Compound & Space group & System & Functional & Remark & Result & lab value \\
\hline
Al1 Ga1 In1 O6 Sc1 & #8 & (001) biaxial strain, ε = -1.2% & DFT (PBEsol) & - & hole effective mass mh* harmonically averaged over directions 2.625 m_e; E_strain 3.500 meV per atom; average in-plane stress (σxx + σyy)/2 (tensile > 0) -3.695 GPa & - \\
N3 Nb1 Ti1 V1 & #5 & - & DFT (PBEsol) & - & magnetization M 0.1 μB per atom & - \\
ferroelectric LiNbO₃ & #161 & uniaxially strained by -1% along [112̄0] & DFT (PBE) & - & lattice constant c 14.04 Å; volumetric mass density 4.529 g/cm^3; average nearest-neighbour interatomic distance 1.917 Å; shortest bond length from Li to its first coordination sphere 2.060 Å; largest Li–ligand distance in the first coordination shell 2.278 Å; average lateral strain 0.249 % & unstrained LiNbO3 (R3c): density = 4700 kg/m³ (single crystal, trigonal 3m); unstrained LiNbO3 (ferroelectric, R3c): a = 5.15, c = 13.863 Å (single crystal, 298 K) \\
O2 Si1 & #198 & - & BKS (force field) & - & average volume per atom 14 Å³/atom & volume = 15.29 Å³/atom (diffraction) \\
Cl3 I2 Na5 & #12 & +1% equibiaxial strain in (001), other strain components zero & DFT (PBE) & - & E_strain 0.362 meV per atom; average in-plane stress (σxx + σyy)/2 (tensile > 0) 0.420 GPa & - \\
O6 Sc1 Sr2 Ta1 & #38 & - & MACE-MPA-0 (machine-learned potential) & - & Voigt–Reuss–Hill shear modulus 68.65 GPa; Young's modulus E in the Hill approximation 175.7 GPa & - \\
Ca1 Hf2 O7 Sr2 & #107 & - & DFT (PBE) & - & electron band mass 0.52 m_e & - \\
wurtzite GaN & - & - & DFT (r2SCAN) & - & average volume per atom 11 Å³/atom & volume = 11.52 Å³/atom (diffraction) \\
HfVN2 & P-6m2 & - & DFT (PBEsol) & - & average nearest-neighbour interatomic distance 2.121 Å; length of lattice vector a 2.933 Å; lattice constant c 5.295 Å; average distance from the V site to its 6 nearest neighbors 2.092 Å & - \\
Al2 Ba1 & #227 & - & DFT (PBEsol) & - & density of states within about 0.2 eV of the Fermi energy 0.564 states/eV per atom; Voigt–Reuss–Hill shear modulus 33.68 GPa; Young's modulus E in the Hill approximation 81.47 GPa; C11 90.42 GPa; C12 24.85 GPa; C44 34.29 GPa & - \\
cubic perovskite PbSnO₃ & - & uniaxially strained by +2% along [001] & DFT (PBEsol) & - & average volume per atom 14 Å³/atom & unstrained PbSnO3 (Fd-3m): volume = 15.39 Å³/atom (diffraction) \\
α-AuO₂F₆ & - & pressurized to 1.5 GPa & vdW-DF-C09 & doubtful: the average over energy may be far from the value at the Fermi level itself, and can even change the other way & density of states within about 0.2 eV of the Fermi energy 0.882 states/eV per atom & - \\
Ta1 W1 & #65 & uniaxially strained by +1.5% along [100] & PET-OMAD-S (machine-learned potential) & - & average volume per atom 17 Å³/atom & - \\
W2MoSi6 & C222 & -0.5% biaxial strain in the (010) plane & PET-MAD-S 1.6 (machine-learned potential) & - & average volume per atom 13 Å³/atom & - \\
Al1 As2 In1 & #156 & - & DFT (PBEsol) & - & compression modulus 63 GPa & - \\
C5 Mo2 Nb1 Ta2 & #139 & (001) biaxial strain, ε = -2% & PET-OMat-S (machine-learned potential) & - & average volume per atom 11 Å³/atom & - \\
NiAs-type TiAs & #194 & - & DFT (PBEsol) & - & density of states within about 0.2 eV of the Fermi energy 0.793 states/eV per atom; ⟨vF⟩ 3.045 10⁵ m/s & - \\
Al3 In1 O8 Zn2 & #8 & - & DFT (PBE) & - & heat of formation -2.2 eV atom⁻¹ & - \\
C & #148 & - & GFN1-xTB (tight binding) & - & theoretical VBM–CBM gap 4.5 eV & C (diamond, Fd-3m): band gap = 5.47 eV \\
Ga1 Mg14 V1 & #38 & - & PW91 & doubtful: it includes the strain energy of another functional's geometry & heat of formation 0.0 eV atom⁻¹ & - \\
C7 Si6 Sn1 & #160 & pressurized to 4 GPa & DFT (r2SCAN) & - & hole effective mass mh* harmonically averaged over directions 0.607 m_e & - \\
I1 Li1 O4 & #88 & - & DFT (PBEsol) & without LO-TO splitting & maximum zone-center phonon frequency (no LO-TO splitting) 788 cm^-1 & - \\
Cl1 P1 W1 & #187 & - & MACE-MPA-0 (machine-learned potential) & doubtful: it includes the strain energy of another functional's geometry & heat of formation 0.0 eV atom⁻¹ & - \\
C1 Hf6 N3 & #6 & (100) biaxial strain, ε = +0.75% & DFT (PBEsol) & - & average volume per atom 14 Å³/atom & - \\
Ge2 Te5 V2 & #164 & (0001) biaxial strain, ε = -1% & rVV10 & - & strain along the (0001) plane normal 0.936 % & - \\
Hf1 N1 Ti1 & #31 & uniaxially strained by +3.6% along [010] & DFT (PBEsol) & doubtful: the average over energy may be far from the value at the Fermi level itself, and can even change the other way & density of states within about 0.2 eV of the Fermi energy 0.504 states/eV per atom & - \\
GeSiN2O & Cc & +3% biaxial strain in the (010) plane, other dimensions held & DFT (PBEsol) & - & electron band mass 0.41 m_e & - \\
Cu5 Sn2 Te7 & #5 & - & DFT (PBEsol) & - & average volume per atom 27 Å³/atom & - \\
WMo3N4 & P-6m2 & +3% biaxial strain in the (0001) plane, other dimensions held & DFT (PBE) & - & average nearest-neighbour interatomic distance 2.193 Å; shortest bond length from N to its first coordination sphere 2.165 Å; largest N–ligand distance in the first coordination shell 2.308 Å & - \\
F1 H2 La1 & #191 & uniaxially strained by +1.6% along [112̄0] & SevenNet-0 (machine-learned potential) & - & lowest ω_opt(Γ) (< 0 if imaginary) 53.09 cm^-1 & - \\
HfNb3Si3Ge & Pm & - & PET-MAD-S 1.6 (machine-learned potential) & - & average volume per atom 16 Å³/atom & - \\
Ge1 Ni2 Pt1 Si2 & #25 & - & DFT-LDA & doubtful: it includes the strain energy of another functional's geometry & heat of formation -0.4 eV atom⁻¹ & - \\